DFT results

Compound  Space group  Case  Method  Volume per atom [Å^3/atom]  lab value
Cr2Te2O9  C2/c  -  r2SCAN+rVV10  10.7  -
Ga₂Ge (gallium germanide)  P2/m  -  r2SCAN meta-GGA  20.8  -
Y₂In₃N₅ (yttrium indium nitride)  P31m  -  r2SCAN meta-GGA  15.7  -
ZrTiO₃ (zirconium titanium oxide)  C2  -  r2SCAN+U  12.1  -
La2Co3CuGe4  P-4m2  -  r2SCAN meta-GGA  17.6  -
CuFeO₂ (copper iron oxide)  I2₁3  -  r2SCAN+U  15.1  CuFeO2 (R-3m): volume = 11.41 Å³/atom (diffraction)
CsFeMoO₅ (cesium iron molybdenum oxide)  Cmc2₁  -  r2SCAN meta-GGA  22.5  -
Ni₆O₅F₂  R3̄m  -  r2SCAN+U+rVV10  9.6  -
PtSe (platinum selenide)  P4₂/mmc  spin-unpolarized  r2SCAN+rVV10  21.4  -
NaAgSiF6  P21212  -  r2SCAN meta-GGA  13.6  -
Td-WTe₂  -  -  r2SCAN+rVV10  26.3  -
intermetallic W₂Fe₃Co  R3̄m  -  r2SCAN meta-GGA  12.7  -
PtAu₂MoO₆ (platinum gold molybdenum oxide)  P2/c  -  r2SCAN meta-GGA  14.8  -
GeVO4  P-421m  -  r2SCAN+U  9.6  -
Li₃CrTi₄N₈ (lithium chromium titanium nitride)  C2/m  -  GGA-PBEsol  8.9  -
Zn₃InAsTe₃  Pmm2  -  r2SCAN+rVV10  28.1  -
Ba₄ZrN₄ (barium zirconium nitride)  P1̄  -  r2SCAN meta-GGA  22.6  -
AgTaSb2Te6  P-3  -  r2SCAN+rVV10  30.4  -
CsLiAu2  I-42d  -  r2SCAN meta-GGA  31.4  -
Sc3ZrN4  P2/c  -  r2SCAN meta-GGA  11.5  -
Y₃RuSb₄ (yttrium ruthenium antimonide)  P4/nmm  spin-unpolarized  r2SCAN+rVV10  26.0  -
Cu₄Bi₂O (copper bismuth oxide)  P1̄  -  r2SCAN+rVV10  17.6  -
ZrRuO4  P-1  -  r2SCAN meta-GGA  11.2  -
pyrite-type GeO₂  -  -  HSE06 hybrid DFT  8.6  GeO2 (P42/mnm): volume = 9.23 Å³/atom (diffraction)
NaIF₆  Fm3̄m  -  r2SCAN meta-GGA  19.5  -
Ti₄CrMnInAl  R3m  -  r2SCAN meta-GGA  16.7  -
LaRuSiO₅  R3̄m  -  r2SCAN meta-GGA  11.8  -
La₂Pd₂S₅ (lanthanum palladium sulfide)  P2₁/m  -  r2SCAN+rVV10  22.0  -
BaRuI₆ (barium ruthenium iodide)  Pmma  -  r2SCAN meta-GGA  44.7  -
ZnScO (zinc scandium oxide)  P3  -  r2SCAN meta-GGA  14.0  -
HfTaN₃ (hafnium tantalum nitride)  R3̄  -  r2SCANh  12.0  -
SiSe2  P21/c  -  r2SCAN+rVV10  26.6  SiSe2 (Ibam): volume = 28.28 Å³/atom (diffraction)